Calculated properties

Task: estimate the rev-vdW-DF2 result for Cu2NCl (P-6m2, No. 187).
Answer: V/N 15.8 Å³ per atom

Q: What does rev-vdW-DF2 give for PbSb2S4 (R-3m, No. 166)?
A: The V/N is 24.8 Å³ per atom.

Q: What does rVV10 give for C4H9PO4S (Pc) (+3% uniaxial strain along [001]) (remark: doubtful)?
A: The conduction-band effective mass is 2.13 m0.

Q: What does PET-OMat-S (machine-learned potential) give for anti-CdI2-type Ti2O (+1% uniaxial deformation along [0001])?
A: The V/N is 12.4 Å³ per atom.

Task: estimate the DFT (LDA) result for BeSnPSb (Cc) (remark: doubtful: it includes the strain energy of another functional's geometry).
Answer: ΔHf -0.07 eV per atom

Task: estimate the DFT-r2SCAN result for GaAlN2 (Cm, No. 8) (ε_biax = -1.6% in the (001) plane).
Answer: directional harmonic mean hole mass ⟨1/mh*⟩⁻¹ 0.637 m0, E_strain 7.482 meV per atom and half-trace of the in-plane stress tensor (compression negative) -6.729 GPa

Task: estimate the DFT-PBEsol result for Ta2RuPt (Cmmm).
Answer: V/N 15.7 Å³ per atom

Task: estimate the DFT-HSE06 result for Ba2LaNbO6 (C2/m, No. 12) (+3% strain along the [010] axis, no transverse cell relaxation).
Answer: computed smallest direct gap 4.627 eV and stress along the uniaxial loading direction (positive for tension) 5.603 GPa

Task: estimate the DFT-HSE06 result for Nb3Cr (P63/mmc, No. 194).
Answer: DOS within ~0.4 eV of EF 0.536 states/eV per atom and energy per atom referenced to the C2/m structure 89.26 meV per atom

Task: estimate the WC result for Cu4Sc4Se7S (Imm2, No. 44) (fixed Cu4In4Se7S cell).
Answer: computed smallest direct gap 1.379 eV

Task: estimate the AM05 result for Heusler VFe2Al (ε_biax = +1% in the (001) plane).
Answer: DOS within ~0.2 eV of EF 0.122 states/eV per atom

Task: estimate the PET-OMAD-S (machine-learned potential) result for ZrTiAs2Se2 (C2/c, No. 15).
Answer: ΔHf -1.02 eV per atom

Q: What does DFT-HSE06 give for MgVO3 (Cmcm) (+2.4% biaxial strain in the (100) plane)?
A: The conduction-band effective mass is 2.03 m0.

Task: estimate the DFT-PBEsol result for Y2Cr2B3 (C2/m) (on the lattice of Y2Cr2C3).
Answer: computed band-gap energy 0.00 eV

Q: What does DFT-PBEsol give for HfTiCSi (Pm)?
A: The DOS within ~0.2 eV of EF is 0.402 states/eV per atom.

Q: What does SG4 give for La2NOCl (P3m1, No. 156)?
A: The K0 is 71 GPa.

Task: estimate the DFT-r2SCAN result for AgAuNiSn (P3m1, No. 156).
Answer: V/N 17.7 Å³ per atom

Q: What does SOGGA give for CCl3F3Si (C2/m, No. 12)?
A: The computed band-gap energy is 6.22 eV.

Q: What does EAM (force field) give for MoAu3 (I4/mmm) (remark: doubtful: it relaxed to a cell whose proportions differ from the given one's by over 8%)?
A: The G_VRH is 27.76 GPa, the Hill-averaged Young's modulus is 78.60 GPa, the elastic constant C11 is 173.6 GPa, the elastic constant C12 is 144.3 GPa, the elastic constant C13 is 146.8 GPa and the elastic constant C33 is 175.6 GPa.

Task: estimate the PET-OMat-S (machine-learned potential) result for NiPtF6 (P312, No. 149).
Answer: G_VRH 32.62 GPa, Hill-averaged Young's modulus 84.45 GPa, elastic constant C11 97.56 GPa, elastic constant C12 44.47 GPa, elastic constant C13 56.01 GPa and elastic constant C33 113.3 GPa

Q: What does DFT-PBEsol give for EuHCl (P4/nmm) (-0.5% uniaxial strain along [110])?
A: The V/N is 17.3 Å³ per atom.

Q: What does MS-B86bl give for TiMo2Cu (P4mm, No. 99)?
A: The DOS within ~0.2 eV of EF is 0.901 states/eV per atom and the ⟨vF⟩ is 2.535 10⁵ m/s.

Task: estimate the DFT-r2SCAN result for La4Ta2O11 (P-1, No. 2).
Answer: ΔHf -3.63 eV per atom

Task: estimate the LAK result for AlN (F-43m, No. 216) (under 9 GPa pressure).
Answer: conduction-band effective mass 0.38 m0

Q: What does DFT-r2SCAN give for SrCuSeF (P4/nmm, No. 129) (+1.5% (001) biaxial strain, out-of-plane dimension fixed)?
A: The ⟨dNN⟩ is 2.515 angstrom, the shortest Cu nearest-neighbour distance is 2.531 angstrom and the maximum first-shell bond length around copper is 2.531 angstrom.

Q: What does DFT-HSE06 give for Cs2Cu2SnTe4 (C222, No. 21)?
A: The photon energy at which the absorption coefficient reaches 10 μm⁻¹ is 2.553 eV, the R at 589 nm is 21.28 %, the 589 nm refractive index is 2.666, the imaginary part of the refractive index at 589 nm is 0.329, the 193 nm refractive index is 1.813 and the imaginary part of the refractive index at 193 nm is 1.863.

Task: estimate the DFT-r2SCAN result for TaWMo4CuIr (Pmm2).
Answer: V/N 15.3 Å³ per atom

Q: What does r2SCAN+SOC give for Zr4Ti2VBi (Amm2, No. 38)?
A: The V/N is 20.5 Å³ per atom.

Q: What does DFT-PBEsol give for Ba2CdSeO6 (Fm-3m, No. 225)?
A: The ΔHf is -1.84 eV per atom.

Measurements on NaSbS2 (P-1) find a volume of 23.95 Å³/atom (diffraction).
Task: estimate the DFT-r2SCAN result for alpha-NaSbS2 (starting from the P-1 structure).
Answer: V/N 24.1 Å³ per atom

Task: estimate the DFT-PBEsol result for Ba2Ag4CuGe3 (P-4m2, No. 115) (+1.5% (001) biaxial strain, out-of-plane dimension fixed).
Answer: R at 589 nm 55.65 %, 589 nm refractive index 2.180, imaginary part of the refractive index at 589 nm 3.090, 193 nm refractive index 1.088 and imaginary part of the refractive index at 193 nm 1.768

Q: What does DFT-HSE06 give for Co6Li2CdSi3 (Cmmm, No. 65) (remark: doubtful: it includes the strain energy of another functional's geometry)?
A: The ΔHf is 0.01 eV per atom.